| Crystal | Symmetry | System | Functional | Remark | Result | observed |
|---|---|---|---|---|---|---|
| ordered PbTe₀.₆S₀.₂Se₀.₂ | Cm | - | r2SCAN | without LO-TO splitting | highest zone-center phonon frequency 169 cm-1 | - |
| Cd2 S2 Se1 Sn1 | P3m1 | in the Pb₂SnS₂Se lattice | LDA | doubtful: a control may not isolate what it is meant to, or may not be quite as described | theoretical band gap 0.24 eV | - |
| ordered PdGe₀.₅Si₀.₅ | Pmc2₁ | - | r2SCAN | - | volume 15.5 Å³/atom | - |
| H1 N1 Zr1 | F-43m | - | PBEsol+U | without LO-TO splitting | highest zone-center phonon frequency 1140 cm-1 | - |
| Sc3AlO | Pm-3m | - | PBEsol+SOC | - | density of states within about 0.4 eV of the Fermi level 0.663 states/eV per atom | - |
| Ca2SiF8 | C2/m | on the lattice of Sr2SiF8 | HSE06 | - | theoretical smallest direct gap 8.841 eV | - |
| La1 Pd1 Zn4 | F-43m | - | HSE06 | - | formation energy -0.38 eV/atom | - |
| HfNiAg | I4mm | - | PBEsol | - | lowest optical phonon at the zone centre (negative if imaginary) 139.2 cm⁻¹; resistivity from phonons at 300 K (in the basal plane) 11.99 μΩ cm; resistivity from phonons at 300 K (along c) 17.34 μΩ cm; electron-phonon coupling constant λ 0.197; electrons' mean free path at 300 K 12.15 nm | - |
| Pb2ZnS3 | Immm | - | HSE06 | doubtful: it includes the strain energy of another functional's geometry | formation energy -0.53 eV/atom | - |
| La2AgAl7 | P-4m2 | - | PBEsol | - | bulk modulus 78 GPa | - |
| In5P2Bi3 | I-4m2 | - | r2SCAN+D3(BJ)-ATM | - | density of states within about 0.2 eV of the Fermi level 0.040 states/eV per atom | - |
| Ni1 Pt5 Si3 | Amm2 | - | PBEsol | - | elastic Debye temperature 276.8 K | - |
| Sb2 Se1 Te2 | Immm | - | MACE-MPA-0 (machine-learned potential) | without LO-TO splitting | highest zone-center phonon frequency 147 cm-1 | Sb2 Se1 Te2 (rhombohedral tetradymite-type, R-3m): highest zone-centre phonon 168 cm⁻¹ (300 K, polarised micro-Raman) |
| Cu1 Te2 Y1 | P-3m1 | - | r2SCAN | - | hole mass (harmonic mean over directions) 0.262 m_e | - |
| S5 Se1 W2 Zr1 | Cm | at 3 GPa | r2SCAN+rVV10 | - | lattice constant a 13.07 Å; lattice constant b 3.308 Å; lattice constant c 8.341 Å; density 6.772 g/cm³; mean distance to the nearest neighbour 2.444 Å; shortest distance from Zr to its first shell of neighbours 2.452 Å | - |
| MgZnSeTe | R3m | - | PBEsol | - | elastic constant C13 30.66 GPa; elastic constant C33 79.35 GPa; elastic constant C44 14.37 GPa; Poisson's ratio (Hill average) 0.335; longitudinal speed of sound in a polycrystal 4.019 km/s; transverse speed of sound in a polycrystal 2.004 km/s | - |
| Ag1 C1 N1 S1 | Pnnm | - | PBEsol | - | lowest optical phonon at the zone centre (negative if imaginary) 18.15 cm⁻¹ | - |
| Ni3 Ru2 | C2/m | - | MACE-MPA-0 (machine-learned potential) | - | highest zone-centre vibration of the computed cell 254.6 cm⁻¹ | - |
| In2 La5 N2 Sc1 | I4/mmm | - | WC | - | density of states within about 0.2 eV of the Fermi level 0.576 states/eV per atom | - |
| ordered SrMnSn₀.₅Ge₀.₅ | Imma | - | PET-OMat-S (machine-learned potential) | not the ground state | bulk modulus 33 GPa | - |
| Se1 Te2 Zn3 | I-4m2 | - | PBEsol | - | elastic constant C13 43.88 GPa; elastic constant C33 73.82 GPa; elastic constant C44 33.63 GPa; Poisson's ratio (Hill average) 0.300; longitudinal speed of sound in a polycrystal 3.956 km/s; transverse speed of sound in a polycrystal 2.112 km/s | - |
| Nb8 Tl1 | Fmmm | - | SevenNet-l3i5 (machine-learned potential) | - | formation energy 0.13 eV/atom | - |
| Pt1 Ta1 Ti1 W1 | F-43m | - | PET-MAD-S 1.6 (machine-learned potential) | - | shear modulus (Hill average) 85.25 GPa; Young's modulus (Hill average) 224.7 GPa; elastic constant C11 286.1 GPa; elastic constant C12 165.2 GPa; elastic constant C44 107.3 GPa; Poisson's ratio (Hill average) 0.318 | - |
| Na4 Sb2 Zn1 | R-3m | - | PET-OMAD-S (machine-learned potential) | - | lowest optical phonon at the zone centre (negative if imaginary) 16.81 cm⁻¹; mean lattice thermal conductivity at 300 K 1.007 W/(m K); lattice thermal conductivity across the c axis at 300 K 1.149 W/(m K); lattice thermal conductivity along the c axis at 300 K 0.723 W/(m K); mean lattice thermal conductivity at 300 K with a single isotope of each element 1.008 W/(m K) | - |
| MgCuZn2 | P4/mmm | - | PBEsol | - | elastic Debye temperature 317.8 K | - |
| SrNiZnGa | R3m | on the lattice of SrAgZnGa | r2SCAN | - | theoretical band gap 0.00 eV | - |
| Cu1 P1 Sr1 | P-6m2 | - | HSE06 | - | density of states within about 0.2 eV of the Fermi level 0.061 states/eV per atom | - |
| 2H-WSe₂ | - | uniaxial strain ε = -1% along [11-20] | HSEsol | - | theoretical smallest direct gap 1.983 eV | unstrained WSe2 (P63/mmc): smallest direct gap 1.62 eV (spectroscopic ellipsometry) |
| Cu1 Pt1 Sr2 | R3m | - | HSE06 | - | density of states within about 0.2 eV of the Fermi level 0.661 states/eV per atom; mean Fermi velocity 4.501 10⁵ m/s | - |
| Cl3 H1 Rb4 | Pm-3m | - | PBEsol | - | volume 33.8 Å³/atom | - |
| Al2 As1 B2 P3 | P3m1 | - | PET-OMat-S (machine-learned potential) | - | shear modulus (Hill average) 55.36 GPa; Young's modulus (Hill average) 139.4 GPa; elastic constant C11 151.3 GPa; elastic constant C12 51.00 GPa; elastic constant C13 55.51 GPa; elastic constant C33 267.8 GPa | - |
| Li2Ga2S3Se | C2 | - | PET-OMat-S+D3(BJ) (machine-learned potential) | - | formation energy -1.08 eV/atom | - |